Simulation summary

Cs3TlIn2O6 in C2/m, no. 12 was studied in DFT-r2SCAN, where its calculated energy gap equals 2.01 eV. InGaB2P3Sb in Cm, no. 8 was studied in MACE-MPA-0 (machine-learned potential) (remark: doubtful: it relaxed to a cell whose proportions differ from the given one's by over 8%), where its atomic volume equals 18.4 Å^3/atom. Within DFT-PBEsol, HfVW in P3m1 (on the lattice of TiVW) is found to have a room-temperature resistivity of 22.6 μΩ-cm. Within DFT-r2SCAN, NiAu3 in P63/mmc is found to have an atomic volume of 15.8 Å^3/atom. Sr3VPO8 in R3m, no. 160 was studied in SOGGA, where its atomic volume equals 13.2 Å^3/atom. Within HISS, La2Ni3Sn in P-6m2, no. 187 (lattice parameters set to La2Ni3Ge values) is found to have a calculated energy gap of 0.00 eV. Within r2SCAN+D3(BJ), gamma-indium monoselenide (under +4.5% shear between [1-100] and [0001]) (remark: without LO-TO splitting) is found to have a top zone-centre optical mode of 229 cm-1. In the lab, unstrained InSe (gamma (layered), R3m) shows a highest zone-centre phonon of 227 cm⁻¹ (Raman). Within WC, MgScIrRh in F-43m, no. 216 is found to have a D(E) averaged from about 0.2 eV below to about 0.2 eV above EF of 0.427 states/eV per atom and an average Fermi velocity of 7.438 10⁵ m/s.